Calculated properties

BaSr2Cl6 in #174
functional: r2SCAN
mean atomic volume: 26.7 Å^3/atom

Bi2OS2 in #129
functional: vdW-DF-cx
mean atomic volume: 22.0 Å^3/atom

ScLuAl2Se6 in P21/c
functional: SevenNet-0 (machine-learned potential)
mean atomic volume: 23.7 Å^3/atom

Cd5ZnO6 in #164
functional: PBEsol+D3
mean atomic volume: 12.3 Å^3/atom

Zr3Ge3N8 in #146
functional: PET-MAD-S 1.6 (machine-learned potential)
mean atomic volume: 12.6 Å^3/atom

ScZnTlC2 in #115
functional: RPBE
mean atomic volume: 18.4 Å^3/atom

Al4TeSe2S in P3m1
functional: PBE+D4
mean atomic volume: 25.1 Å^3/atom

SiC in #40
functional: LDA
mean atomic volume: 10.8 Å^3/atom
observed: SiC (R3m): volume 10.33 Å³/atom (diffraction)

CoCu in P-6m2, -1% uniaxial strain along [11-20]
functional: CHGNet 0.3.0 (machine-learned potential)
mean atomic volume: 11.4 Å^3/atom

WMoN in #109
functional: PBE
mean atomic volume: 12.1 Å^3/atom

MgZn2Se3 in #156
functional: r2SCAN
mean atomic volume: 23.9 Å^3/atom

GaBNP in #156
functional: PBE
mean atomic volume: 12.0 Å^3/atom

Sr2TiSnO6 in #225, at 6 GPa
functional: MACE-MPA-0 (machine-learned potential)
mean atomic volume: 12.5 Å^3/atom

ordered AuIn0.5Ga0.5O2 in #12, [001] axis strained uniaxially by -1%
functional: PBEsol
mean atomic volume: 13.2 Å^3/atom

BSb in #187
functional: rev-vdW-DF2
mean atomic volume: 22.9 Å^3/atom

cubic perovskite CsCaCl3 in Pm-3m
functional: r2SCAN
mean atomic volume: 31.7 Å^3/atom